Sr2CdZnO2S2 in P3m1; r²SCAN; mean electron mass 0.27 m_e
Pd3Au in #65; LDA; density of states within about 0.2 eV of the Fermi level 1.440 states/eV per atom; mean Fermi velocity 2.812 10⁵ m/s
Pb2CdNSb in #123; r²SCAN; volume 24.2 Å³/atom
ZrTaNi2Au2Al2 in P3m1; PBEsol; volume 15.7 Å³/atom
Cs2PbTe2 in Ibam, -2.4% biaxial strain in the (001) plane; PBEsol (remark: doubtful); hole mass (harmonic mean over directions) 0.835 m_e
Mg2HgCdSe4 in P31m; r²SCAN; hole mass (harmonic mean over directions) 0.347 m_e; energy relative to the P3m1 order 0.381 meV/atom
H6NiO3F3 in #160; vdW-DF-C09; net moment 0.08 μB/atom
Cs3ClBr2 in #164; HSE06; calculated band gap 5.54 eV
NiAu3In in #107; r²SCAN; energy of formation 0.00 eV/atom
SiO2 in #9, under biaxial strain of +1.5% in the (001) plane; HSE06; lattice constant a 5.176 Å; lattice constant b 8.909 Å; lattice constant c 8.387 Å; density 2.064 g/cm³; mean distance to the nearest neighbour 1.606 Å; shortest distance from O to its first shell of neighbours 1.603 Å; vs experimental value: SiO2 (Cc): a = 18.54, b = 4.99, c = 23.83 Å (X-ray diffraction, on the paper's own axes); unstrained SiO2 (tridymite (monoclinic), Cc): density = 2.27 g/cm³
LTO La2NiO4; PBEsol; longest distance from O to its first shell of neighbours 2.340 Å
Cs2RbVOF5 in I4mm; HSE06; largest spin moment on one atom 1.046 μB
ZrCrSi4C6 in #25, uniaxially strained by -3% along [001]; r²SCAN; net moment 0.16 μB/atom
WFeRu6 in #123, +3.38% shear deformation between [001] and [110]; PET-OMat-S (machine-learned potential) (remark: not the ground state); energy relative to the unstrained cell 9.419 meV/atom; shear stress 6.521 GPa
RuCuAl in #74; r²SCAN (remark: doubtful: it includes the strain energy of another functional's geometry); energy of formation -0.15 eV/atom
K2BaTa2O7 in I4/mmm; DD-RSH-CAM; calculated band gap 5.08 eV
K2TaBr6 in #225, uniaxially strained by -1.2% along [110]; r²SCAN; calculated band gap 0.00 eV
CaAl2Te4 in I422, +1% biaxial strain in the (110) plane; MS2; calculated band gap 1.72 eV
ordered Ga0.5Al0.5N in #8, under biaxial strain of -0.75% in the (100) plane; LDA; hole mass (harmonic mean over directions) 0.625 m_e
ScRh3B in Pm-3m; HSE06; calculated band gap 0.00 eV
Cd2Hg4S3Se3 in #8, ε_biax = -2.4% in the (100) plane, all other strains zero; HSE06; calculated band gap 0.64 eV
Cu6Si2O7 in #13; HSEsol; calculated band gap 1.54 eV
ordered VMn2Ge0.5Si0.5 in #123; PBEsol; density of states within about 0.2 eV of the Fermi level 0.857 states/eV per atom; shear modulus (Hill average) 121.0 GPa; Young's modulus (Hill average) 313.1 GPa; elastic constant C11 410.4 GPa; elastic constant C12 157.5 GPa; elastic constant C13 176.1 GPa
SnPb4CGe4 in #119; PBEsol; density of states within about 0.2 eV of the Fermi level 0.207 states/eV per atom
ordered W0.75Mo0.25O3 in #107, uniaxially strained by -2.4% along [100]; r²SCAN; volume 13.9 Å³/atom
Cs2ZnSi in Cmcm, -2% biaxial strain in the (001) plane; r²SCAN; volume 37.3 Å³/atom
Pb2Sn2CdS5 in #160; BEEF-vdW (remark: doubtful: it includes the strain energy of another functional's geometry); energy of formation -0.53 eV/atom
B19 TiPd in Pmma, +1% uniaxial strain along [001], other dimensions held; HSE06; calculated band gap 0.00 eV
HfIr3 in Pm-3m, at 2 GPa; PET-OMAD-S (machine-learned potential); longitudinal speed of sound in a polycrystal 4.833 km/s; transverse speed of sound in a polycrystal 2.723 km/s; elastic Debye temperature 365.9 K
PTeF3 in #31, P = 8 GPa; DD-RSH-CAM; calculated band gap 4.01 eV
RaSrSTe in #11, ordered, space group Pm, 50% unlike pairs; r²SCAN; energy relative to the R3m order -2.753 meV/atom
CrHfCN in #160; rSCAN (remark: not the ground state; doubtful: it includes the strain energy of another functional's geometry); energy of formation -0.99 eV/atom